Simulation summary

* Ta2V3CN4 (P3m1), +2.4% biaxial strain in the (10-10) plane: PBE c lattice constant 14.07 angstrom, theoretical density 9.565 g/cm3, mean nearest-neighbor separation 2.127 angstrom, minimum first-shell coordination distance d_min of V 2.084 angstrom, maximum first-shell V–neighbour separation r_max 2.195 angstrom, lattice strain perpendicular to the (10-10) planes -1.190 %
* TiVO4 (Pnc2), -3% uniaxial strain along [001]: r2SCAN c lattice constant 5.313 angstrom
* SnSi2 (P6/mmm): r2SCAN (remark: doubtful) c lattice constant 4.150 angstrom
* Ge3Si3N8 (R3), +1% biaxial strain in the (10-10) plane: PBEsol c lattice constant 5.813 angstrom, theoretical density 4.651 g/cm3, mean nearest-neighbor separation 1.771 angstrom, minimum first-shell coordination distance d_min of N 1.740 angstrom, maximum first-shell N–neighbour separation r_max 1.869 angstrom, lattice strain perpendicular to the (10-10) planes -0.696 %
* ZrTiN2 (P4/mmm), +2.25% biaxial strain in the (100) plane: PBEsol c lattice constant 4.493 angstrom, theoretical density 6.296 g/cm3, mean nearest-neighbor separation 2.215 angstrom, minimum first-shell coordination distance d_min of Zr 2.215 angstrom, maximum first-shell Zr–neighbour separation r_max 2.246 angstrom, lattice strain perpendicular to the (100) planes -1.419 %
* V5B2Si T2 phase, +1.2% uniaxial strain along [100]: r2SCAN c lattice constant 10.68 angstrom, theoretical density 5.654 g/cm3, mean nearest-neighbor separation 2.178 angstrom, minimum first-shell coordination distance d_min of Si 2.458 angstrom, maximum first-shell Si–neighbour separation r_max 2.669 angstrom, average lateral strain -0.224 %; vs measured: unstrained V5B2Si (T2, I4/mcm): a = 5.81, c = 10.79 Å (X-ray powder diffraction)
* WN (P63mc), -1.2% biaxial strain in the (10-10) plane: PBEsol c lattice constant 6.339 angstrom, theoretical density 14.28 g/cm3, mean nearest-neighbor separation 1.973 angstrom, minimum first-shell coordination distance d_min of N 1.973 angstrom, maximum first-shell N–neighbour separation r_max 2.061 angstrom, lattice strain perpendicular to the (10-10) planes 1.670 %; vs measured: unstrained WN (hexagonal, P-6m2): density = 15940 kg/m³
* AuInO2 (P63/mmc), +2.4% uniaxial strain along [11-20]: PBEsol c lattice constant 12.27 angstrom, theoretical density 9.627 g/cm3, mean nearest-neighbor separation 2.068 angstrom, minimum first-shell coordination distance d_min of O 2.033 angstrom, maximum first-shell O–neighbour separation r_max 2.198 angstrom, average lateral strain -0.642 %
* Ga5BAs6 (P3m1), -3% biaxial strain in the (10-10) plane: PBEsol c lattice constant 18.72 angstrom, theoretical density 5.419 g/cm3, mean nearest-neighbor separation 2.328 angstrom, minimum first-shell coordination distance d_min of B 2.037 angstrom, maximum first-shell B–neighbour separation r_max 2.037 angstrom, lattice strain perpendicular to the (10-10) planes 2.234 %
* MgCdZn8Se10 (P3m1), -1.5% biaxial strain in the (10-10) plane: r2SCAN c lattice constant 32.87 angstrom, theoretical density 5.173 g/cm3, mean nearest-neighbor separation 2.449 angstrom, minimum first-shell coordination distance d_min of Se 2.427 angstrom, maximum first-shell Se–neighbour separation r_max 2.618 angstrom, lattice strain perpendicular to the (10-10) planes 1.325 %
* BiTaC2 (R3m): PBE+D3(BJ) (remark: doubtful) c lattice constant 21.41 angstrom
* ScMn4Al8 (I4/mmm), +1% uniaxial strain along [100]: PBEsol c lattice constant 4.862 angstrom, theoretical density 4.364 g/cm3, mean nearest-neighbor separation 2.543 angstrom, minimum first-shell coordination distance d_min of Al 2.494 angstrom, maximum first-shell Al–neighbour separation r_max 3.141 angstrom, average lateral strain -0.179 %; vs measured: unstrained ScMn4Al8 (I4/mmm): a = 8.773, c = 5.063 Å (diffraction)
* WMo3S6Se2 (P-6m2), +1.5% uniaxial strain along [11-20]: PBE+D3(BJ) c lattice constant 24.42 angstrom, theoretical density 6.308 g/cm3, mean nearest-neighbor separation 2.430 angstrom, minimum first-shell coordination distance d_min of S 2.402 angstrom, maximum first-shell S–neighbour separation r_max 2.415 angstrom, average lateral strain -0.273 %
* rutile ZnF2, +1.6% uniaxial strain along [100]: PBEsol c lattice constant 3.130 angstrom, theoretical density 4.897 g/cm3, mean nearest-neighbor separation 2.034 angstrom, minimum first-shell coordination distance d_min of F 2.034 angstrom, maximum first-shell F–neighbour separation r_max 2.043 angstrom, average lateral strain -0.678 %; vs measured: unstrained ZnF2 (P42/mnm): density = 5 g/cm³ (298 K); unstrained ZnF2 (rutile, P42/mnm): a = 4.7, c = 3.13 Å
* Fe2P-type Pd2Ge, +1.5% biaxial strain in the (10-10) plane: PBEsol c lattice constant 3.494 angstrom, theoretical density 10.60 g/cm3, mean nearest-neighbor separation 2.513 angstrom, minimum first-shell coordination distance d_min of Ge 2.456 angstrom, maximum first-shell Ge–neighbour separation r_max 2.752 angstrom, lattice strain perpendicular to the (10-10) planes -1.870 %; vs measured: unstrained Pd2Ge (Fe2P type, P-62m): a = 6.712, c = 3.408 Å, density = 10.69 g/cm³ (X-ray density)
* Mn3Cu3ZnAl5 (P4mm), -0.8% uniaxial strain along [100]: PBEsol c lattice constant 19.95 angstrom, theoretical density 6.063 g/cm3, mean nearest-neighbor separation 2.555 angstrom, minimum first-shell coordination distance d_min of Mn 2.543 angstrom, maximum first-shell Mn–neighbour separation r_max 2.772 angstrom, average lateral strain 0.319 %